spinel magnesium ferrite; MACE-MPA-0 (machine-learned potential) (remark: not the ground state); volume: 11 Å³/atom [expt.: volume = 10.43 Å³/atom (diffraction)]
TaWMoP3 (Amm2); DFT-PBEsol; lattice constant a: 3.214 Å; lattice constant b: 3.237 Å; lattice constant c: 16.86 Å; density: 10.49 g/cm³; mean distance to the nearest neighbour: 2.459 Å; shortest distance between two atoms: 2.445 Å
GaB5N5P (P3m1); DFT-PBE; density of states within about 0.4 eV of the Fermi level: 0.029 states/eV per atom
InGa2Al3Te6, cadmium dopant on a gallium site (Cd_Ga) in a sheet, substituted fraction x = 1/6; DFT-PBE (remark: doubtful); electron affinity: 4.8 eV